Task: estimate the DFT (LDA) result for Pb<sub>6</sub>SeS<sub>5</sub> (C2/m, No. 12) (ε<sub>biax</sub> = +1.5% in the (010) plane).
Answer: energy relative to the unstrained cell 3.528 meV/atom and mean in-plane stress, positive in tension 1.588 GPa

Task: estimate the DFT (r2SCAN) result for HfW<sub>2</sub>ZrO<sub>8</sub> (P2/m, No. 10).
Answer: formation energy -2.66 eV/atom

Q: What does rev-vdW-DF2 give for SnCdO<sub>2</sub> (Cm, No. 8) (ε<sub>biax</sub> = -0.5% in the (010) plane)?
A: The lattice constant a is 4.726 Å, the lattice constant b is 4.653 Å, the lattice constant c is 11.31 Å, the density is 7.040 g/cm³, the mean distance to the nearest neighbour is 2.248 Å and the shortest distance from Sn to its first shell of neighbours is 2.168 Å.

Task: estimate the DFT-PBE result for Ba<sub>2</sub>TiRuO<sub>6</sub> (Fm-3m, No. 225).
Answer: volume 13.0 Å³/atom

Task: estimate the DFT-PBE result for MgCoO<sub>2</sub> (P3m1, No. 156) (remark: not the ground state).
Answer: net magnetic moment 0.75 μB/atom

Q: What does PET-OMat-S (machine-learned potential) give for stannite-type Cu<sub>2</sub>HgSnSe<sub>4</sub>?
A: The volume is 25.5 Å³/atom.
In the lab, it shows a volume of 24.25 Å³/atom (diffraction).

Q: What does DFT-PBE give for GaBAsSb (P3m1)?
A: The lowest optical phonon at the zone centre (negative if imaginary) is 34.00 cm⁻¹.

Task: estimate the DFT-PBEsol result for Be (P6<sub>3</sub>/mmc, No. 194) (ε<sub>biax</sub> = +0.8% in the (0001) plane).
Answer: lattice constant a 2.275 Å, lattice constant c 3.561 Å, density 1.875 g/cm³, mean distance to the nearest neighbour 2.213 Å, shortest distance from Be to its first shell of neighbours 2.213 Å and longest distance from Be to its first shell of neighbours 2.275 Å
As measured, unstrained Be (hexagonal, P63/mmc) has a = 2.286, c = 3.583 Å (298 K). As measured, unstrained Be (α, hexagonal, P63/mmc) has a density of 1.848 g/cm³ (293 K).

Task: estimate the DFT-PBE result for MgAg<sub>2</sub>Cd (Fm-3m, No. 225).
Answer: density of states within about 0.2 eV of the Fermi level 0.273 states/eV per atom and mean Fermi velocity 13.58 10⁵ m/s

Q: What does PBE+D3 give for Cd<sub>2</sub>SeTe (P3m1, No. 156) (+1.6% (0001) biaxial strain, out-of-plane dimension fixed) (remark: without LO-TO splitting)?
A: The highest zone-center phonon frequency is 168 cm-1.

Q: What does CHGNet 0.3.0+D3(BJ) (machine-learned potential) give for SnSSe (P3m1) (+2.4% biaxial strain in the (0001) plane)?
A: The energy relative to the unstrained cell is 4.420 meV/atom and the mean in-plane stress, positive in tension is 1.203 GPa.

Task: estimate the GFN1-xTB (tight binding) result for BN (Fmm2, No. 42) (ε<sub>biax</sub> = -1.2% in the (010) plane) (remark: without LO-TO splitting).
Answer: highest zone-center phonon frequency 1329 cm-1
In experiments on unstrained BN (hexagonal, P63/mmc), the highest zone-centre phonon is 1370 cm⁻¹ (Lorentz oscillator parameters from literature infrared data).

Task: estimate the DFT-PBE result for fcc Cu (uniaxial [110] strain of +0.8%).
Answer: density of states within about 0.2 eV of the Fermi level 0.297 states/eV per atom, mean Fermi velocity 10.91 10⁵ m/s, energy relative to the unstrained cell 0.320 meV/atom and uniaxial stress, positive in tension 0.937 GPa

Q: What does rev-vdW-DF2 give for SnSi<sub>3</sub>C<sub>2</sub>Ge<sub>2</sub> (Cmm2, No. 35)?
A: The calculated band gap is 0.00 eV.

Task: estimate the DFT-PBE result for CsGeI<sub>2</sub>Br (Pmmm, No. 47) (remark: doubtful).
Answer: mean electron effective mass 0.21 m_e

Task: estimate the PBE+D3(BJ) result for VBrCl (Cm, No. 8) (uniaxial [100] strain of -1%).
Answer: net magnetic moment 0.00 μB/atom

Task: estimate the DFT (r2SCAN) result for In<sub>4</sub>AsSb<sub>3</sub> (P-4m2, No. 115).
Answer: shear modulus (Hill average) 23.40 GPa, Young's modulus (Hill average) 60.86 GPa, elastic constant C11 89.20 GPa, elastic constant C12 28.00 GPa, elastic constant C13 39.28 GPa and elastic constant C33 66.85 GPa

Q: What does DFT (r2SCAN) give for Ga<sub>5</sub>InSb<sub>6</sub> (P3m1, No. 156) (remark: doubtful: the gap is so narrow that the bands may be crossed or inverted)?
A: The calculated band gap is 0.06 eV.

Q: What does DFT-PBEsol give for CoPt<sub>3</sub>Si<sub>4</sub> (Pm, No. 6)?
A: The volume is 14.0 Å³/atom.

Task: estimate the DFT (LDA) result for IrPtNi<sub>6</sub>Si<sub>8</sub> (Pm, No. 6) (ε<sub>biax</sub> = +2.4% in the (001) plane).
Answer: density of states within about 0.4 eV of the Fermi level 0.280 states/eV per atom

Q: What does WC give for BaPbBr<sub>6</sub> (R-3m, No. 166)?
A: The lowest optical phonon at the zone centre (negative if imaginary) is -43.18 cm⁻¹.

Q: What does revTPSS give for Hf2TiN3 (P-3m1)?
A: The calculated band gap is 0.00 eV.

Task: estimate the DFT (LDA) result for Hg<sub>6</sub>S<sub>2</sub>SeTe<sub>3</sub> (Cm, No. 8) (ε<sub>biax</sub> = +1% in the (001) plane).
Answer: calculated band gap 0.00 eV

Task: estimate the PBE+D3(BJ) result for WS<sub>2</sub> (P6<sub>3</sub>/mmc, No. 194) (ε<sub>biax</sub> = +2% in the (0001) plane).
Answer: lowest optical phonon at the zone centre (negative if imaginary) 27.77 cm⁻¹ and mean electronic relative permittivity 11.89
In experiments on unstrained WS2 (3R, R3m), the electronic permittivity is 19 (in the basal plane, 298 K, derived from reflectance at 0.83 um).

Task: estimate the DFT-PBEsol result for HfNbC<sub>2</sub> (P4/mmm, No. 123).
Answer: elastic Debye temperature 652.1 K

Q: What does PBE+D3(BJ) give for a nanosheet of Sn<sub>3</sub>MgO<sub>4</sub> (biaxial in-plane strain ε = +0.75%) (remark: doubtful)?
A: The electron affinity is 2.09 eV.

Q: What does PET-MAD-S 1.6+D3(BJ) (machine-learned potential) give for zinc blende InP (F-43m, No. 216) (uniaxial [111] strain of -2%)?
A: The volume is 25.1 Å³/atom.
In the lab, unstrained InP (F-43m) shows a volume of 25.03 Å³/atom (diffraction).

Q: What does SevenNet-l3i5 (machine-learned potential) give for stishovite (SiO<sub>2</sub>) (P4<sub>2</sub>/mnm, No. 136)?
A: The energy relative to the I-4m2 structure is 168.6 meV/atom.

Q: What does r2SCAN+D3(BJ)-ATM give for diamond (C) (ε<sub>biax</sub> = +1.5% in the (001) plane)?
A: The energy relative to the unstrained cell is 9.300 meV/atom and the mean in-plane stress, positive in tension is 17.21 GPa.

Task: estimate the DFT-PBEsol result for ScInSi<sub>2</sub>O<sub>7</sub> (C2/m, No. 12).
Answer: volume 11.8 Å³/atom

Q: What does PET-OMat-S (machine-learned potential) give for Mn<sub>2</sub>Ag<sub>4</sub>GaPb (R-3m, No. 166)?
A: The elastic constant C11 is 114.3 GPa, the elastic constant C12 is 63.55 GPa, the elastic constant C13 is 54.34 GPa, the elastic constant C33 is 101.6 GPa and the elastic constant C44 is 8.11 GPa.

Task: estimate the PBE+D3(BJ) result for B2 AgLi.
Answer: density of states within about 0.2 eV of the Fermi level 0.288 states/eV per atom, mean Fermi velocity 8.900 10⁵ m/s, shear modulus (Hill average) 20.23 GPa, Young's modulus (Hill average) 53.94 GPa, elastic constant C11 64.14 GPa and elastic constant C12 48.90 GPa